Computed values

According to r2SCAN + SOC, C₁₇H₁₄BrNO₄ (space group P-1, No. 2) has a SOC-corrected r2SCAN band gap of 3.20 eV.
At the r2SCAN + SOC level, La4O4S3 (space group Amm2) shows a SOC-corrected r2SCAN band gap of 2.67 eV.
At the r2SCAN + SOC level, Sn₃SrTe₄ (space group Cmmm, No. 65) shows a SOC-corrected r2SCAN band gap of 0.11 eV.
At the r2SCAN + SOC level, C₈H₁₂Cl₂N₂O₂ (space group P-1, No. 2) shows a SOC-corrected r2SCAN band gap of 4.07 eV.
According to r2SCAN + SOC, C₁₇H₁₄BFN₂O₂ (space group P2₁, No. 4) has a SOC-corrected r2SCAN band gap of 2.07 eV.
At the r2SCAN + SOC level, CaCN₂ (space group Pnma, No. 62) shows a SOC-corrected r2SCAN band gap of 4.57 eV.
At the r2SCAN + SOC level, W₂NaCs₃O₈ (space group P-3m1, No. 164) shows a SOC-corrected r2SCAN band gap of 5.70 eV.
At the r2SCAN + SOC level, Ag₂CaSiF₈ (space group P2/m, No. 10) shows a SOC-corrected r2SCAN band gap of 2.49 eV.
According to r2SCAN + SOC, NaZn(OH)₃·3H₂O (space group P-1, No. 2) has a SOC-corrected r2SCAN band gap of 4.22 eV.
According to r2SCAN + SOC, MgSeO₃ (space group Pnma, No. 62) has a SOC-corrected r2SCAN band gap of 4.65 eV.
According to r2SCAN + SOC, BaLiRbCl₄ (space group P2₁/m, No. 11) has a SOC-corrected r2SCAN band gap of 5.74 eV.
According to r2SCAN + SOC, CsCdInBr6 (space group P312) has a SOC-corrected r2SCAN band gap of 3.22 eV.
According to r2SCAN + SOC, Cd₂VO₇P (space group Cm, No. 8) has a SOC-corrected r2SCAN band gap of 3.24 eV.
At the r2SCAN + SOC level, Al₄Y₃LaO₁₂ (space group R32, No. 155) shows a SOC-corrected r2SCAN band gap of 5.35 eV.
According to r2SCAN + SOC, MgLaGeBr (space group R-3m, No. 166) has a SOC-corrected r2SCAN band gap of 1.07 eV.
At the r2SCAN + SOC level, Al₆Ca₁₀Si₁₃N₃₀ (space group P1, No. 1) shows a SOC-corrected r2SCAN band gap of 2.18 eV.
According to r2SCAN + SOC, C₁₂H₉BrClN₃O₄ (space group P-1, No. 2) has a SOC-corrected r2SCAN band gap of 2.12 eV.
According to r2SCAN + SOC, CdNaK₂Br₅ (space group Cmc2₁, No. 36) has a SOC-corrected r2SCAN band gap of 3.18 eV.
At the r2SCAN + SOC level, Cs2HfCl4F2 (space group C2/m) shows a SOC-corrected r2SCAN band gap of 4.83 eV.
At the r2SCAN + SOC level, BiIrTe (space group P213) shows a SOC-corrected r2SCAN band gap of 0.55 eV.
According to r2SCAN + SOC, BaAt2·2H2O (space group C2/c) has a SOC-corrected r2SCAN band gap of 2.56 eV.
At the r2SCAN + SOC level, post-aragonite BaCO₃ shows a SOC-corrected r2SCAN band gap of 5.22 eV.
At the r2SCAN + SOC level, Sr₃P₂O₂S₆ (space group P-3m1, No. 164) shows a SOC-corrected r2SCAN band gap of 2.17 eV.
At the r2SCAN + SOC level, KAsSeS (space group Cc, No. 9) shows a SOC-corrected r2SCAN band gap of 1.75 eV.
According to r2SCAN + SOC, RhAgSe₂ (space group R-3m, No. 166) has a SOC-corrected r2SCAN band gap of 0.32 eV.
At the r2SCAN + SOC level, ThNBr (space group P4/nmm, No. 129) shows a SOC-corrected r2SCAN band gap of 2.88 eV.
At the r2SCAN + SOC level, LiAgBr2 (space group P-4m2) shows a SOC-corrected r2SCAN band gap of 2.78 eV.
According to r2SCAN + SOC, CrTl₂O₄ (space group Pnma, No. 62) has a SOC-corrected r2SCAN band gap of 2.46 eV.
According to r2SCAN + SOC, rock-salt RbH has a SOC-corrected r2SCAN band gap of 3.31 eV. In the lab, it shows an optical gap of 4.91 eV (at an unstated temperature, by optical transmission).
According to r2SCAN + SOC, LaPb₂KSe₄ (space group P2/m, No. 10) has a SOC-corrected r2SCAN band gap of 1.12 eV.
At the r2SCAN + SOC level, Bi₂PdBa₄Sb₂ (space group C2/m, No. 12) shows a SOC-corrected r2SCAN band gap of 0.09 eV.
At the r2SCAN + SOC level, Zn₂Cd₃TeSe₄ (space group Imm2, No. 44) shows a SOC-corrected r2SCAN band gap of 0.80 eV.